1. Cu₃POSe₃ [Cm, no. 8]: r2SCAN strongest Raman line 292 cm-1, strongest Raman line percent of area 35, strongest Raman line efficiency 17000 ×10⁻⁹ per cm per sr, total Raman efficiency 47000 ×10⁻⁹ per cm per sr, mean electronic permittivity 9.00
2. Ca₃InP₃ [Pnma, no. 62], T/K = 600: r2SCAN frequency below which heat is carried in 100 nm grains (50%) 57 cm-1, frequency below which heat is carried in 100 nm grains (90%) 163 cm-1
3. Ag₂NiO₂ [R-3m, no. 166]: r2SCAN+U computed band gap 0.00 eV; vs measured: Ag2NiO2 (C2/m): band gap 0 eV (a metal, no gap)
4. LiHC₂O₂ [P-1, no. 2], conduction-band electrons: r2SCAN with spin–orbit coupling Seebeck coefficient at 900 K (doping 1e+18 per cm³) -815 μV/K, Seebeck coefficient at 900 K (doping 1e+19 per cm³) -616 μV/K, Seebeck coefficient at 900 K (doping 1e+20 per cm³) -418 μV/K, Seebeck coefficient at 900 K (doping 1e+21 per cm³) -218 μV/K